At the r2SCAN level, orthorhombic barium tantalum oxide (Ba₂Ta₂O₇) in Imma (+2.4% shear strain between [001] and [010]) (remark: without LO-TO splitting) shows a top optical phonon of 857 cm-1.
At the PBEsol level, monoclinic calcium magnesium selenide (Ca₂MgSe₃) in Cc shows a volume of 31.4 Å³/atom.
At the HSE06 level, BaCdSn in Imm2 shows a density of states within about 0.2 eV of the Fermi level of 0.134 states/eV per atom.
At the rVV10 level, VN2S6 in R3 (+1.5% biaxial strain in the (0001) plane) shows a volume of 18.4 Å³/atom.
At the PBEsol level, tetragonal barium tantalum oxide (BaTa₂O₆) in P4/mmm shows a volume of 14.1 Å³/atom.
According to r2SCAN, cubic GeP₂ in Pa3̄ (at 4 GPa) has a volume of 17.0 Å³/atom.
At the PBEsol level, tetragonal rubidium vanadium fluoride (Rb₂VF₄) in I4/mmm (+0.5% biaxial strain in the (001) plane) shows a highest zone-centre vibration of the computed cell of 482.8 cm⁻¹, a largest spin moment on one atom of 2.323 μB, an energy relative to the unstrained cell of 0.308 meV/atom and a mean in-plane stress, positive in tension of 0.583 GPa.
According to SOGGA11, TiCu2 in P6/mmm has an energy of formation of -0.09 eV/atom.
According to rev-vdW-DF2, Mg2TaN3 in C2/c has a calculated smallest direct gap of 2.446 eV.
At the PBEsol level, Zn5Se4Te in I-4m2 (+1% biaxial strain in the (100) plane) (remark: without LO-TO splitting) shows a top optical phonon of 230 cm-1.
According to HSE06, trigonal InGaBi₂ intermetallic in P3m1 (remark: without LO-TO splitting) has a top optical phonon of 181 cm-1.
At the MS0 level, tetragonal K₃H₂F in I4/mmm shows a calculated band gap of 4.73 eV.
According to r2SCAN, trigonal cesium yttrium cadmium iodide (CsYCdI₆) in P312 has an energy of formation of -1.53 eV/atom.
According to HSEsol, orthorhombic Sr₂AlAu intermetallic in Amm2 has a calculated band gap of 0.00 eV.
According to r2SCAN, orthorhombic Y₂Zn₂NiPtGe₄ in C222 has a density of 8.162 g/cm³, a mean distance to the nearest neighbour of 2.560 Å, a lattice constant a of 5.747 Å, a lattice constant b of 10.52 Å, a lattice constant c of 5.742 Å and a mean distance from Ni to its 4 nearest neighbours of 2.395 Å.
At the HSE06 level, tetragonal Pd₄GeSi in P4mm shows a bulk modulus of 168 GPa.
At the PBEsol level, NaCl-type CdS (-1% biaxial strain in the (110) plane) shows a volume of 19.5 Å³/atom. As measured, unstrained CdS (F-43m) has a volume of 24.81 Å³/atom (diffraction).
At the r2SCAN level, rhombohedral SnPb₄Se₂Te₃ in R3m (remark: without LO-TO splitting) shows a top optical phonon of 139 cm-1.
According to HSE06, tetragonal lanthanum silver silicide (LaAg₂Si₂) in I4/mmm (remark: doubtful: it includes the strain energy of another functional's geometry) has an energy of formation of -0.50 eV/atom.
At the HSE06+D3(BJ) level, monoclinic C₂ZnN₂S₂ in P2₁/c (remark: doubtful) shows a hole mass (harmonic mean over directions) of 2.567 m_e.
At the r²SCAN+D3(BJ) level, cubic Ca2Sn in Fm-3m (+2% uniaxial strain along [001], other dimensions held) shows a calculated smallest direct gap of 0.938 eV. Experimentally, unstrained Ca2Sn (Pnma) has a band gap of 0.9 eV (298 K, from conductivity slope or optical absorption edge, not stated which).
According to HSE06, tetragonal LaZr₂Ni intermetallic in P4/mmm has a calculated band gap of 0.00 eV.
At the HSE06 level, monoclinic HfWS₂Se₂ in C2/m (on the lattice of HfTiS2Se2) shows a density of states within about 0.2 eV of the Fermi level of 0.542 states/eV per atom.
At the BEEF-vdW level, rhombohedral gallium oxide (Ga₂O₃) in R3m shows a volume of 10.7 Å³/atom. Experimentally, Ga2O3 (C2/m) has a volume of 10.44 Å³/atom (273 K, diffraction).
According to PBEsol, V4CN in P-3m1 has a phonon-limited resistivity at 300 K of 18.8 μΩ cm.
At the revM11 level, orthorhombic CuGaSTe in I2₁2₁2₁ (on the lattice of CuAlSTe) shows a calculated smallest direct gap of 5.861 eV.
At the HISS level, cubic Cu₂Al intermetallic in Fm3̄m (on the lattice of Au2Al) shows a calculated band gap of 0.00 eV.
According to PBEsol, ZrMo2SiC4 in P3m1 has an energy of formation of 0.12 eV/atom.
According to optB88-vdW, orthorhombic hafnium selenide (HfSe₂) in Pnma has a volume of 21.2 Å³/atom.
According to PET-OMat-S (machine-learned potential), Ir2Si3Ge in Pm has an energy of formation of -0.37 eV/atom.
According to PBEsol, tetragonal ZrTa₅Pd₂Zn₄ intermetallic in I4/mmm has a volume of 16.2 Å³/atom.
At the HSE06 level, tetragonal BaO2 in I4/mmm (-2% uniaxial strain along [100]) shows a calculated smallest direct gap of 3.896 eV.